DFT results

When orthorhombic NiPtFe2 in #47 is calculated with PET-OMat-S (machine-learned potential), the bulk modulus B0 is 177 GPa.
When GaP (F-43m) is measured, the highest zone-centre phonon is 366 cm⁻¹ (300 K, infrared reflectivity). When wurtzite GaP is calculated with DFT-r2SCAN (remark: without LO-TO splitting), the top zone-centre optical mode is 375 cm-1.
When ZrTi2Si2Ge in Cmmm (+0.75% uniaxial strain along [100]) is calculated with rSCAN, the mean atomic volume is 16.2 Å3/atom.
We ran DFT (LDA) on MoReS2Se2 in P-6m2 and found that its density of electronic states g(E) within roughly 0.2 eV on either side of the Fermi level is 0.383 states/eV per atom.
When Pt4Ni4GeSi7 in Pm is calculated with DFT-PBE, the a is 7.989 Å, the cell length b is 3.517 Å, the lattice parameter c is 8.022 Å, the crystal density is 9.507 g/cm³, the average nearest-neighbor distance ⟨dNN⟩ is 2.353 Å and the lattice angle β of the conventional cell is 95.49 deg.
We ran PW91 on hexagonal HfN in #194 (ε_biax = -1% in the (0001) plane) (remark: doubtful: it includes the strain energy of another functional's geometry) and found that its strain energy is 12.81 meV atom⁻¹.
We ran DFT-r2SCAN on orthorhombic CrNiAg2F7 in #74 and found that its theoretical gap between occupied and unoccupied bands at the sampled k-points (may overestimate the band gap, reported as 0 below 0.1 eV) is 1.37 eV.
We ran WC on rhombohedral Al4C3 in #166 (ε_biax = +1.5% in the (0001) plane) and found that its strain energy is 6.827 meV atom⁻¹ and its average in-plane normal stress (+ tensile, − compressive) is 6.027 GPa.
We ran DFT (LDA) on trigonal CdPbTe2 in #156 (at a pressure of 1 GPa) and found that its conduction-band effective mass is 0.28 m_0.
In the lab, InP (P63mc) shows a band gap of 1.42 eV (nanostructure, 300 K, photoluminescence). We ran GW (G0W0@PBE) on WZ InP and found that its theoretical minimum direct energy gap is 0.977 eV.
We ran PBE0 on CsNaPb2I6 in P4/mmm and found that its theoretical band gap is 2.60 eV.
When YNbO4 in P21 (+2.25% uniaxial strain along [001], other dimensions held) is calculated with DFT-PBEsol, the directionally averaged hole effective mass (harmonic mean) is 1.862 m_0, the strain energy is 3.867 meV atom⁻¹ and the uniaxial stress σ (positive in tension) is 4.753 GPa.
We ran DFT-PBEsol on orthorhombic Ni3CoSi2 in #26 (+1.5% [100]/[010] shear strain) and found that its density of electronic states g(E) within roughly 0.4 eV on either side of the Fermi level is 0.528 states/eV per atom, its strain energy is 0.681 meV atom⁻¹ and its shear stress τ is 1.369 GPa.
When rhombohedral Al2NP in #160 (+0.5% uniaxial deformation along [11-20]) is calculated with PBE+D3 (remark: without LO-TO splitting), the top zone-centre optical mode is 639 cm-1.
When Ca3P2 in P-3m1 (-2% uniaxial strain along [11-20]) is calculated with DFT (LDA), the mean atomic volume is 24.2 Å3/atom.
We ran DFT-PBEsol on monoclinic SnAl4MgN6 in #8 and found that its theoretical minimum direct energy gap is 2.353 eV.
When orthorhombic TaScO4 in #65 (ε_biax = -2.4% in the (001) plane) is calculated with MACE-MPA-0 (machine-learned potential), the mean atomic volume is 11.8 Å3/atom.
When orthorhombic AlGaIn2Sb4 in #25 (+3% uniaxial deformation along [010]) is calculated with DFT-r2SCAN, the mean atomic volume is 32.5 Å3/atom.
In experiments on SnF4 (I4/mmm), the volume is 13.01 Å³/atom (diffraction). We ran PET-MAD-S 1.6+D3(BJ) (machine-learned potential) on tetragonal SnF4 in #139 and found that its mean atomic volume is 13.0 Å3/atom.
When orthorhombic Ge3Si5 in #35 (-0.8% uniaxial deformation along [010]) is calculated with DFT-r2SCAN, the mean atomic volume is 20.9 Å3/atom.
We ran DFT-r2SCAN on trigonal VMnAsSb in #156 (at a pressure of 6 GPa) and found that its net spin moment is 1.05 μB/atom.
We ran PBE+U on cubic TaFePb2O6 in #225 and found that its formation enthalpy is -2.20 eV per atom.
When BaSrSi4 in P-3m1 is calculated with PBE+D4+U, the density of electronic states g(E) within roughly 0.2 eV on either side of the Fermi level is 0.288 states/eV per atom.
When trigonal MoW2O9 in #164 (ε_biax = +1.5% in the (0001) plane) is calculated with DFT-PBEsol, the strain energy is 5.426 meV atom⁻¹ and the average in-plane normal stress (+ tensile, − compressive) is 4.351 GPa.